Calculated properties

trigonal Mg2CdO3 (10-10) (P-3m1), 5.4 Å thick film by r2SCAN -> calculated band gap 0.32 eV
NbWSSe3 (P3m1), neutral Se vacancy (site 1 of 3), 24-atom cell by GFN1-xTB (tight binding) -> D(E) averaged from about 0.4 eV below to about 0.4 eV above EF 0.577 states/eV per atom
Pt2SSe2Te (Cm), (010) surface, 5.7 Å film by r2SCAN -> D(E) averaged from about 0.2 eV below to about 0.2 eV above EF 0.401 states/eV per atom
4H-stannic sulfide (P6_3mc), two-dimensional structure, 3L by LDA (VWN) -> calculated band gap 1.14 eV [experiment: bulk SnS2 (4-layer polytype, P63mc): band gap = 2.22 eV (optical absorption)]
monoclinic GeSi5 (P2/m), substitutional aluminum on the silicon site (site 3 of 5), substitution level 1/20 by PBE -> cell parameter a 6.760 Å, b 3.905 Å, c 9.613 Å, mean dopant–neighbour distance over the 4 closest atoms 2.444 Å, relative variation of the volume per atom 1.175 %
monoclinic ordered Ga0.4Al0.6Sb (Cm) by r2SCAN -> minimum interatomic distance 2.654 Å
trigonal Li2BaMgAsPO8 (P3) by r2SCAN (remark: doubtful: it includes the strain energy of another functional's geometry) -> enthalpy of mixing ΔH_mix from the P-3 end members Li2BaMgP2O8 and Li2BaMgAs2O8 5.772 meV per atom
baddeleyite titanium(IV) oxide (001), 12.3 Å thick film by r2SCAN -> E_vac − E_VBM 7.97 eV [experiment: TiO2 (P42/mnm): ionisation energy = 7.36 eV (single crystal, (001) face, photoelectron spectroscopy)]
monoclinic ordered Be2Zn3Se0.5S1.5Te3 (Pm) by PET-MAD-S 1.6 (machine-learned potential) -> cell volume per atom 22.9 Å³/atom
2H-carborundum, neutral carbon vacancy, 48-atom supercell by PBEsol -> average nearest-neighbor outward relaxation at the defect site -0.043 Å, displacement d_max of the most displaced host atom 0.101 Å
Pt3SSe5, sheet by PBE (remark: doubtful) -> E_vac − E_VBM 5.63 eV
tetragonal Bi2NbVO8 (100) (I-4m2), 11.1 Å thick film by LDA -> E_vac − E_VBM 7.59 eV
2H-lanthanum(II) bromide, two-dimensional structure, 1 ML by PET-OMat-S (machine-learned potential) (remark: doubtful: it includes the strain energy of another functional's geometry) -> E_f -1.94 eV/atom
FeSe (iron monoselenide), (10-10)-oriented film, around 10 angstroms thick, outermost selenium swapped out for sulfur by PBEsol -> E_vac − EF 5.19 eV
cubic AgSe (F-43m) by PBEsol -> cell parameter a 5.841 Å, mass per unit volume 6.226 g/cm3, mean nearest-neighbor separation 2.529 Å, minimum interatomic distance 2.529 Å
cubic Fe (elemental iron) (Fm-3m), (001)-oriented surface, 8.5 Å thick film by PBE (remark: doubtful) -> E_vac − EF 4.34 eV [experiment: Fe (Im-3m): work function = 4.4 eV ((001) face, approximate value)]
C49 zirconium disilicide (001), 9.1 Å thick film by PET-OMat-S (machine-learned potential) -> E_surf 1.53 J/m²
rhombohedral CdSnS2 (R3m), two-dimensional structure, 2L by LDA (VWN) -> calculated band gap 0.43 eV
NiAs2 (nickel diarsenide), (111)-oriented film, around 10 angstroms thick, outermost arsenic swapped out for antimony by PBEsol -> D(E) averaged from about 0.2 eV below to about 0.2 eV above EF 0.647 states/eV per atom
monoclinic ordered Sn0.75Si0.25O2 (C2) by MACE-MPA-0 (machine-learned potential) -> cell volume per atom 13.4 Å³/atom
monoclinic Co2NiSi6 (C2/m), neutral hydrogen in an interstitial position, 36-atom supercell by r2SCAN -> D(E) averaged from about 0.4 eV below to about 0.4 eV above EF 0.194 states/eV per atom
monoclinic ordered SnSi1.5Ge1.5C (010) (Cm), 3.8 Å thick film by PBE -> E_surf 0.62 J/m²
tetragonal NbN (niobium(III) nitride) (I4_1md), (110)-oriented surface, 5.1 Å thick film by PW91 -> E_vac − E_VBM 3.04 eV
In4AlAs2Sb3 (R3m), (11-20) surface, 4.5 Å film by PBE -> E_surf 0.32 J/m²